[DFT (r2SCAN)] BiNbO4 (bismuth niobate) [Cmc21, orthorhombic], +0.75% [010] uniaxial strain (remark: without LO-TO splitting): highest optical phonon frequency at Γ = 878 cm-1; vs experiment: unstrained BiNbO4 (Pnna): highest zone-centre phonon = 894 cm⁻¹ (powder, Raman scattering at room temperature)
[hybrid DFT (HSE06)] WC-type ruthenium monoboride, +2% biaxial strain in (10-10), no Poisson relaxation (remark: without LO-TO splitting): highest optical phonon frequency at Γ = 503 cm-1
[DFT (r2SCAN)] Cd2HgZnSe3S [Pmm2], +2.4% biaxial strain in the (001) plane (remark: without LO-TO splitting): highest optical phonon frequency at Γ = 265 cm-1
[hybrid DFT (HSE06)] Ti2AlC [R3m, rhombohedral] (remark: without LO-TO splitting): highest optical phonon frequency at Γ = 672 cm-1
[AM05] Au2CuAl [P4/mmm] (remark: without LO-TO splitting): highest optical phonon frequency at Γ = 229 cm-1
[PET-OMAD-S (machine-learned potential)] Cd3PbS3Te [P3m1] (remark: without LO-TO splitting): highest optical phonon frequency at Γ = 282 cm-1
[DFT (r2SCAN)] LaAgSb2 [P4/nmm, tetragonal] (remark: without LO-TO splitting): highest optical phonon frequency at Γ = 149 cm-1; vs experiment: highest zone-centre phonon = 151 cm⁻¹ (single crystal, 295 K, Raman)
[rVV10] SbSeCl [C2/m, monoclinic], +3% biaxial strain parallel to (100) (remark: without LO-TO splitting): highest optical phonon frequency at Γ = 206 cm-1
[DFT (r2SCAN)] CdAgBi [P63mc, hexagonal], fixed SrAgBi cell (remark: without LO-TO splitting): highest optical phonon frequency at Γ = 131 cm-1
[DFT (PBEsol)] GaSb (gallium antimonide) [Fm-3m, cubic] (remark: without LO-TO splitting): highest optical phonon frequency at Γ = 126 cm-1; vs experiment: GaSb (zinc blende, F-43m): highest zone-centre phonon = 225.6 cm⁻¹ (Raman scattering)
[PET-MAD-S 1.6 (machine-learned potential)] TiVWSi6 [Fmm2, orthorhombic] (remark: without LO-TO splitting): highest optical phonon frequency at Γ = 414 cm-1
[DFT (PBEsol)] InGaBAlP4 [Pm, monoclinic], -2.4% [001] uniaxial strain (remark: without LO-TO splitting): highest optical phonon frequency at Γ = 647 cm-1
[hybrid DFT (HSE06)] Sn3Te2Se [P-3m1, trigonal] (remark: without LO-TO splitting): highest optical phonon frequency at Γ = 144 cm-1
[DFT (PBEsol)] Ag3VTe4 [P-43m, cubic], +2% biaxial strain parallel to (110) (remark: without LO-TO splitting): highest optical phonon frequency at Γ = 260 cm-1
[MACE-MPA-0 (machine-learned potential)] Ti3Mo4 [R3m, rhombohedral] (remark: without LO-TO splitting): highest optical phonon frequency at Γ = 256 cm-1
[rVV10] In2CdF4 [I4/mmm, tetragonal] (remark: without LO-TO splitting): highest optical phonon frequency at Γ = 349 cm-1
[r2SCAN+D3(BJ)] Cd2ZrO4 [Imma, orthorhombic], fixed Mg2ZrO4 cell (remark: without LO-TO splitting): highest optical phonon frequency at Γ = 809 cm-1
[DFT (PBEsol)] InAlBP3 [Pmn21, orthorhombic] (remark: without LO-TO splitting): highest optical phonon frequency at Γ = 673 cm-1
[CHGNet 0.3.0 (machine-learned potential)] InGa4Sb5 [R3m] (remark: without LO-TO splitting): highest optical phonon frequency at Γ = 136 cm-1
[DFT-LDA] rock salt barium monoxide (remark: without LO-TO splitting): highest optical phonon frequency at Γ = 106 cm-1; vs experiment: highest zone-centre phonon = 146 cm⁻¹ (infrared TO mode)
[PET-OMat-S (machine-learned potential)] ordered Cd0.6Hg0.4Se [R3m, rhombohedral], -0.5% biaxial strain parallel to (10-10) (remark: without LO-TO splitting): highest optical phonon frequency at Γ = 179 cm-1
[DFT (PBEsol)] Rb3LuBrCl5 [P1, triclinic] (remark: without LO-TO splitting): highest optical phonon frequency at Γ = 264 cm-1
[DFT (PBEsol)] LaCuSi [P63/mmc, hexagonal], -3% [11-20] uniaxial strain (remark: without LO-TO splitting): highest optical phonon frequency at Γ = 311 cm-1
[DFT (r2SCAN)] GaAl3P3Sb [Cm, monoclinic], ε = -3% along [010], all other strain components zero (remark: without LO-TO splitting): highest optical phonon frequency at Γ = 437 cm-1